Calculated properties

HSE06@PBE run on GeSiO4 (space group P21), +3% biaxial strain in the (001) plane, other dimensions held finished: calculated direct gap E_g,dir = 6.220 eV
DFT-HSE06 run on SiO2 (space group C2221), -3% biaxial strain in the (100) plane finished: calculated direct gap E_g,dir = 7.648 eV; vs measured: unstrained SiO2 (P42/mnm): optical gap 8.75 eV (single crystal, 290 K, optical absorption threshold)
MACE-MPA-0 (machine-learned potential) run on Pb3ZrNb2O9 (space group P4mm, tetragonal), -0.8% uniaxial deformation along [001] finished: strain energy E_s = 0.383 meV/atom, uniaxial stress (tension positive) = -1.100 GPa
DFT-PBEsol run on mohite (dicopper tin trisulfide), under biaxial strain of -2% in the (001) plane finished: strain energy E_s = 7.297 meV/atom, mean in-plane stress (negative in compression) = -2.844 GPa
DFT-PBEsol run on Ruddlesden-Popper strontium orthotitanate (space group I4/mmm, tetragonal) (remark: without LO-TO splitting) finished: maximum zone-center phonon frequency (no LO-TO splitting) = 557 1/cm; vs measured: highest zone-centre phonon 578 cm⁻¹ (powder, Raman)
WC run on cubic lead titanate (remark: doubtful: it includes the strain energy of another functional's geometry) finished: formation energy per atom = -2.4 eV/atom; vs measured: PbTiO3 (tetragonal, P4mm): formation enthalpy -1145.2 kJ/mol (298 K)
DFT-PBE run on V2TaNbO8 (space group Imm2, orthorhombic), -1.6% uniaxial deformation along [010] finished: net magnetization = 0.3 μB per atom
DFT-HSE06 run on Y2HfGeO7 (space group Cm, monoclinic) finished: calculated E_gap = 6.0 eV
DFT-PBEsol run on corundum V2O3 (space group R-3c) (remark: not the ground state) finished: electronic DOS in a window of about ±0.2 eV centered on the Fermi energy = 0.882 states/eV per atom, largest on-site spin moment = 1.093 μB; vs measured: ordered moment 1.2 μB (for V)
DFT-PBE run on MnNiAl (space group P63/mmc, hexagonal), +1% uniaxial deformation along [1-100] finished: net magnetization = 1.1 μB per atom
DFT-r2SCAN run on Sc2In (space group P63/mmc, hexagonal) finished: electronic DOS in a window of about ±0.2 eV centered on the Fermi energy = 1.344 states/eV per atom
PBE+U run on RbK2Fe2F7 (space group I4/mmm, tetragonal) finished: atomic volume = 16 Å3/atom
MS2 run on BaHg2CTe (space group P3m1, trigonal) (remark: doubtful: it includes the strain energy of another functional's geometry) finished: formation energy per atom = 0.2 eV/atom
Vashishta (force field) run on wurtzite indium phosphide, strained +6.75% in shear between [11-20] and [1-100] finished: strain energy E_s = 10.49 meV/atom, shear stress τ = 1.775 GPa
MACE-MPA-0 (machine-learned potential) run on KBiZr2O6 (space group Fm-3m) finished: atomic volume = 15 Å3/atom
DFT-r2SCAN run on Cs3NbO8 (space group I-42m) finished: electron band mass = 2.17 m_e